HfTiZn in P4/nmm, no. 129 by r²SCAN (remark: without LO-TO splitting) => highest zone-center phonon 286 cm⁻¹
HfMo2S8W in P-6m2, no. 187 by r²SCAN+D3(BJ) (remark: without LO-TO splitting) => highest zone-center phonon 458 cm⁻¹
Hg4SSe2Te in I-42m, no. 121 by Stillinger-Weber (force field) (remark: without LO-TO splitting) => highest zone-center phonon 329 cm⁻¹
Al3Ga2N5 in I4/mmm, no. 139, pressurized to 4 GPa by r²SCAN (remark: without LO-TO splitting) => highest zone-center phonon 814 cm⁻¹
Rh7Ti in Fm-3m, no. 225 by PET-MAD-S 1.6 (machine-learned potential) (remark: without LO-TO splitting) => highest zone-center phonon 255 cm⁻¹
RbKZn2As2 in P-3m1 by PBEsol (remark: without LO-TO splitting) => highest zone-center phonon 239 cm⁻¹
CCsO3 in R-3c, no. 167 by HSE06 (remark: without LO-TO splitting) => highest zone-center phonon 1457 cm⁻¹
SiC in P3m1, +3% uniaxial strain along [11-20] by r²SCAN (remark: without LO-TO splitting) => highest zone-center phonon 934 cm⁻¹; vs observed: unstrained SiC (3-layer polytype, F-43m): highest zone-centre phonon = 795 cm⁻¹ (Raman)
O3RbTa in R-3, no. 148, in the unit cell of KTaO3 by PBEsol (remark: without LO-TO splitting) => highest zone-center phonon 796 cm⁻¹
Bi2Fe in Pnnm, no. 58 by HSE06 (remark: doubtful: the cell isn't fully relaxed; without LO-TO splitting) => highest zone-center phonon 200 cm⁻¹
Rb2VMnF6 in Fm-3m by HSE06 (remark: without LO-TO splitting) => highest zone-center phonon 491 cm⁻¹
AlBr4Hg2In in P1, no. 1, in the unit cell of Hg2InAlCl4 by r²SCAN (remark: without LO-TO splitting) => highest zone-center phonon 412 cm⁻¹
Ca2GaNiPt in Imm2, no. 44, pressurized to 3 GPa by MACE-MPA-0 (machine-learned potential) (remark: without LO-TO splitting) => highest zone-center phonon 207 cm⁻¹
CuSi in Immm by PBEsol (remark: without LO-TO splitting) => highest zone-center phonon 417 cm⁻¹
AgCu2PS4 in I-42m, no. 121 by r²SCAN (remark: without LO-TO splitting) => highest zone-center phonon 476 cm⁻¹
Cs2Hf2Hg3S8 in P-1, no. 2 by HSE06 (remark: without LO-TO splitting) => highest zone-center phonon 380 cm⁻¹
IrLiTe2 in P-3m1, no. 164, [11-20], [1-100] shear strain component = +6.75% by r²SCAN (remark: without LO-TO splitting) => highest zone-center phonon 258 cm⁻¹
Mo3N2W in Pmm2, no. 25, uniaxially strained by -1% along [001] by r²SCAN (remark: without LO-TO splitting) => highest zone-center phonon 592 cm⁻¹
AgInSe2 in R-3m, no. 166 by HSE06 (remark: without LO-TO splitting) => highest zone-center phonon 180 cm⁻¹; vs observed: AgInSe2 (I-42d): highest zone-centre phonon = 219 cm⁻¹ (single crystal, polarised far-infrared reflectivity at room temperature)
Ir2Zn3 in R-3m, no. 166 by PET-MAD-S 1.6 (machine-learned potential) (remark: without LO-TO splitting) => highest zone-center phonon 216 cm⁻¹
ClCs2F3Pd in Amm2, no. 38 by LC-ωPBE (remark: without LO-TO splitting) => highest zone-center phonon 509 cm⁻¹
Hg4MgSTe4 in I-4m2, no. 119, -1.5% equibiaxial strain in (001) by r²SCAN (remark: without LO-TO splitting) => highest zone-center phonon 277 cm⁻¹
AuGeLa in P-6m2, no. 187 by PET-OMat-S (machine-learned potential) (remark: without LO-TO splitting) => highest zone-center phonon 186 cm⁻¹
InKO2 in P6_3/mmc, no. 194 by LDA (remark: without LO-TO splitting) => highest zone-center phonon 510 cm⁻¹
NbPt2 in Immm, +3% uniaxial strain along [010], other dimensions held by CHGNet 0.3.0 (machine-learned potential) (remark: doubtful: it relaxed to a cell whose proportions differ from the given one's by over 8%; without LO-TO splitting) => highest zone-center phonon 99 cm⁻¹
AlMn2Mo in Fm-3m, no. 225, -3% equibiaxial strain in (001) by MACE-MPA-0 (machine-learned potential) (remark: without LO-TO splitting) => highest zone-center phonon 366 cm⁻¹
α-IrV, uniaxially strained by -0.5% along [100] by PBEsol (remark: without LO-TO splitting) => highest zone-center phonon 340 cm⁻¹
Br4Cs4FrH in I4/m, no. 87, uniaxially strained by -1.5% along [100] by PET-MAD-S 1.6 (machine-learned potential) (remark: without LO-TO splitting) => highest zone-center phonon 413 cm⁻¹
F6RhZn in R-3, no. 148, +2.4% equibiaxial strain in (0001) by PBEsol (remark: without LO-TO splitting) => highest zone-center phonon 599 cm⁻¹
CLaN2O2Y in P3m1, no. 156 by vdW-DF-cx (remark: without LO-TO splitting) => highest zone-center phonon 2076 cm⁻¹
InV2W in P4/mmm, no. 123, in the unit cell of Ti2WIn by PET-OMat-S (machine-learned potential) (remark: without LO-TO splitting) => highest zone-center phonon 237 cm⁻¹
Ag2Cu3Ir in P2/m, no. 10 by PBEsol (remark: without LO-TO splitting) => highest zone-center phonon 239 cm⁻¹